First-principles data

Cd6BeS3Te4 [R3m] by PBEsol (remark: doubtful: the gap is so narrow that the bands may be crossed or inverted) → calculated smallest direct gap 0.064 eV
CoCu3Pt4 [P4/mmm] by r2SCAN → crystal density 15.85 g/cm^3, average nearest-neighbor distance 2.633 Å, cell length a 2.740 Å, c lattice constant 14.37 Å, mean distance between the platinum site and the 14 closest atoms 2.806 Å
C11H20N2O3 [#1] by rVV10 → average volume per atom 8 Å³ per atom [experiment: volume 8.64 Å³/atom (298 K, diffraction)]
CsMg2I5 [C2] by HSE06 → electron effective mass 0.34 m0
Ba2PBr [#166] by r2SCAN (remark: doubtful) → orientationally averaged effective hole mass (harmonic average) 1.654 m0
Fe2TiSr3O9 [#123] by PBEsol (remark: doubtful: two programs disagree under PBEsol) → reflectivity R(λ = 589 nm) 36.25 %, absorption index k at 589 nm 1.880
Mo3WSSe7 [#6] by GFN1-xTB (tight binding) (remark: doubtful: it relaxed to a cell whose proportions differ from the given one's by over 8%) → calculated smallest direct gap 1.126 eV
CuAg3S2 [#88], +1.6% biaxial strain in the (001) plane, other dimensions held by mTASK (remark: doubtful) → orientationally averaged effective hole mass (harmonic average) 0.860 m0
ZrAg2MgSe4 [#82], +1.2% biaxial strain in the (001) plane by rMS-RPBEl (remark: doubtful) → electron effective mass 0.69 m0
Pt2BaGe [#194] by SevenNet-l3i5 (machine-learned potential) → average volume per atom 24 Å³ per atom
YSF (yttrium sulfofluoride) [#129], on the lattice of NdSF by r2SCAN → calculated smallest direct gap 2.019 eV
Heusler GaCo2Fe by vdW-DF2 → net magnetization 1.3 μB/atom [experiment: saturation moment per atom 1.3 μB (low temperature compared to Tc, SQUID magnetometry)]
TlPtAsO6 [P312] by MACE-MPA-0 (machine-learned potential) (remark: without LO-TO splitting) → highest-frequency Γ mode without LO–TO splitting 572 cm-1
SnAgAu4 [#65] by SG4 → heat of formation -0.1 eV atom⁻¹
Al6Ga2Fe [#189] by HSE12s (remark: doubtful: it relaxed to a cell whose proportions differ from the given one's by over 8%) → average DOS within approximately ±0.2 eV of the Fermi level 0.322 states/eV per atom, spin polarization ratio near the Fermi energy -12.38 %, maximum atom-resolved spin moment 2.616 Bohr magnetons
Ni5Co [#189], -2% biaxial strain in the (0001) plane by EAM (force field) → strain energy 11.42 meV per atom, mean in-plane normal stress in the tension-positive convention -8.666 GPa
full-Heusler Co2FeGe by SevenNet-0 (machine-learned potential) → heat of formation -0.2 eV atom⁻¹ [experiment: formation enthalpy -46 kJ/mol (give or take 0.022, at 298 K, by direct synthesis calorimetry)]
chalcopyrite silver aluminum diselenide [#122], +1% uniaxial strain along [001] by PBEsol → average volume per atom 24 Å³ per atom [experiment: unstrained AgAlSe2 (I-42d): volume 23.83 Å³/atom (diffraction)]
YbI2 (ytterbium diiodide) [#62] by PBEsol (remark: doubtful) → cell length a 11.90 Å, lattice parameter b 4.523 Å, c lattice constant 8.027 Å
CoMoTaTi [#44] by PBEsol → calculated E_gap 0.0 eV
Nb2Hf2C3 [#12] by SCAN → average DOS within approximately ±0.2 eV of the Fermi level 0.292 states/eV per atom
AgAuCl4 (silver tetrachloroaurate) [#12], +4.5% uniaxial strain along [001], other dimensions held by optB88-vdW → calculated smallest direct gap 1.093 eV
AlInO3 [#161], -1% biaxial strain in the (10-10) plane by PBEsol (remark: without LO-TO splitting) → highest-frequency Γ mode without LO–TO splitting 689 cm-1
Ta2BaSe2S4 [#8], at 2 GPa by HSE06 → average volume per atom 27 Å³ per atom